Computed values

DFT (PBE) predicts that tetragonal BaPd2CSe (space group P4mm) ((100) biaxial strain, ε_∥ = +2%, ε_⊥ = 0) has an electronic DOS in a window of about ±0.2 eV centered on the Fermi energy of 0.359 states/eV per atom.
DFT (LDA) gives orthorhombic palladium nickel germanide (PdNiGe2) (space group Pmc21) an electronic DOS in a window of about ±0.2 eV centered on the Fermi energy of 0.292 states/eV per atom.
DFT (PBE) gives trigonal intermetallic AuAgSn2 (space group P-3m1) (using the AuInSn2 cell parameters) an electronic DOS in a window of about ±0.2 eV centered on the Fermi energy of 0.448 states/eV per atom and an avg. Fermi velocity v_F of 8.725 10⁵ m/s.
PBE+U predicts that Cd2Zn2S3Se (space group P3m1) (+1.5% biaxial strain in the (0001) plane) has a calculated bandgap energy of 0.92 eV.
DFT (PBE) gives orthorhombic lead titanate (space group Amm2) ((100) in-plane biaxial strain of -1%) a maximum first-shell Pb–neighbour separation r_max of 2.620 Å and an out-of-plane strain normal to (100) of 0.758 %.
DFT (PBE) gives cubic europium iron oxide (Eu3FeO) (space group Pm-3m) ((110) in-plane biaxial strain of -3%) a largest local spin magnetic moment μ_spin of 6.542 μB, an elastic strain energy of 4.280 meV atom⁻¹ and a mean in-plane stress σ_∥ (positive = tensile) of -2.995 GPa.
rigid-ion Morse (force field) gives tetragonal magnesium zinc oxide (MgZn3O4) (space group I-42m) a lowest q = 0 optical phonon frequency ν_opt (minus sign if imaginary) of 171.1 cm⁻¹.
DFT (PBEsol) predicts that rhombohedral intermetallic PtCu4 (space group R-3m) ((0001) in-plane biaxial strain of +1%) has an electronic DOS in a window of about ±0.2 eV centered on the Fermi energy of 0.340 states/eV per atom, an elastic strain energy of 2.652 meV atom⁻¹ and a mean in-plane stress σ_∥ (positive = tensile) of 3.448 GPa.
vdW-DF-cx gives hexagonal niobium tungsten telluride (NbWTe4) (space group P-6m2) an electronic DOS in a window of about ±0.2 eV centered on the Fermi energy of 0.597 states/eV per atom.
PW91 gives trigonal molybdenum tungsten nitride (MoWN2) (space group P-3m1) (under uniaxial strain of -3.6% in the [0001] direction, other dimensions fixed) an electronic DOS in a window of about ±0.2 eV centered on the Fermi energy of 0.413 states/eV per atom and an avg. Fermi velocity v_F of 7.478 10⁵ m/s.
DFT (PBEsol) gives rhombohedral yttrium indium aluminum oxide (YIn2AlO6) (space group R3) a formation energy per atom of -2.43 eV/atom.
DFT (PBE) predicts that tetragonal cadmium tin oxide (CdSnO2) (space group I4mm) has an atomic volume of 18.6 Å^3/atom.
PBE+U gives orthorhombic MnCr2As2O10 (space group Fddd) a lattice constant a of 7.337 Å, a b-axis lattice constant of 11.47 Å and a c-axis length of 16.93 Å.
MACE-MPA-0 (machine-learned potential) gives In3NPAs (space group Cm) a Debye temperature from elastic constants of 248.3 K.
DFT (PBEsol) predicts that ferroelectric lithium tantalate (under uniaxial strain of +1% in the [11-20] direction, other dimensions fixed) has an average distance from each atom to its closest neighbor of 1.949 Å, a shortest O nearest-neighbour distance of 1.922 Å and a maximum first-shell O–neighbour separation r_max of 2.302 Å.
DFT (PBE) gives manganese aluminum boride MAB phase (space group Cmmm) (ISPIN = 1) a lattice constant a of 2.892 Å, a b-axis lattice constant of 11.06 Å, a c-axis length of 2.820 Å, a density of 5.833 g cm⁻³ and an average distance from each atom to its closest neighbor of 2.006 Å. Experiment gives Mn2AlB2 (orthorhombic Fe2AlB2-type MAB phase, Cmmm) a = 2.919, b = 11.06, c = 2.901 Å (ceramic, XRD Rietveld refinement, on the paper's own axes).
DFT (PBEsol) gives cubic calcium tantalum oxide (CaTaO3) (space group Pm-3m) an atomic volume of 12.7 Å^3/atom.
DFT (PBEsol) predicts that orthorhombic cobalt nickel silicide (CoNi3Si8) (space group Cmmm) (+0.8% axial strain in the [010] direction) has an atomic volume of 12.8 Å^3/atom.
DFT (r2SCAN) gives hexagonal barium silver gold phosphide (Ba2AgAuP2) (space group P-6m2) (remark: doubtful) an electronic DOS in a window of about ±0.2 eV centered on the Fermi energy of 0.039 states/eV per atom.
r2SCAN+rVV10 gives Al3PAs2 (space group I-4m2) (on the lattice of Ga3PAs2) a C33 of 127.0 GPa, a C44 of 61.74 GPa, a Hill-averaged Poisson ratio of 0.269, an aggregate compressional wave velocity V_P of 6.680 km/s, a transverse elastic wave velocity in the polycrystal of 3.755 km/s and a Debye temperature from elastic constants of 446.0 K.
DFT (PBE) predicts that orthorhombic intermetallic NiZnSn8 (space group C222) ((100) in-plane biaxial strain of +1.5%) has an atomic volume of 25.3 Å^3/atom.
MACE-MPA-0+D3(BJ) (machine-learned potential) gives TiSiO4 (space group F-43m) an atomic volume of 20.7 Å^3/atom.
DFT (PBEsol) predicts that cubic strontium titanate (space group Pm-3m) (pressurized to 20 GPa) has an average electron effective mass of 0.49 mₑ. Measurements on SrTiO3 (Pm-3m) find an electron mass of 1.5 mₑ (a cyclotron mass, at a low temperature, by quantum oscillations, on electron-doped single crystals).
DFT (r2SCAN) predicts that trigonal W3TiS7Se (space group P3m1) (remark: doubtful: it includes the strain energy of another functional's geometry) has a formation energy per atom of -0.95 eV/atom.
SevenNet-l3i5 (machine-learned potential) gives monoclinic ZrPbSi2Ge4 (space group Pm) (remark: doubtful: it relaxed to a cell whose proportions differ from the given one's by over 8%) a B_0 of 52 GPa.
DFT (PBEsol) gives a sheet of VS2 an E_vac − E_F of 5.50 eV.
DFT (PBEsol) predicts that monoclinic magnesium zinc oxide (MgZnO2) (space group Cm) has an atomic volume of 11.9 Å^3/atom.
rSCAN predicts that rock-salt lithium bromide (pressurized to 3 GPa) has an atomic volume of 18.9 Å^3/atom. As measured, LiBr (Fm-3m) at ambient pressure has a volume of 20.81 Å³/atom (diffraction).
LAK gives cubic magnesium vanadium oxide (Mg2VO4) (space group Fd-3m) (alternating spin-up and spin-down (001) planes) (remark: doubtful: it includes the strain energy of another functional's geometry) an energy relative to the solution obtained from ferromagnetic initial spins of 34.83 meV per V atom.
DFT (PBEsol) gives GeZrO4 (space group Cmmm) (+1% uniaxial strain along [010]) a lowest q = 0 optical phonon frequency ν_opt (minus sign if imaginary) of 128.2 cm⁻¹, a ⟨ε_∞⟩ of 4.945 and a long-wavelength index of refraction (isotropic average) of 2.224.
DFT (r2SCAN) predicts that K2BiAsSnS6 (space group P3) (+3% biaxial strain in the (0001) plane) has an out-of-plane strain normal to (0001) of -1.232 %.
PET-MAD-S 1.6 (machine-learned potential) predicts that tetragonal La3Si2F (space group P-4m2) has a formation energy per atom of -1.28 eV/atom.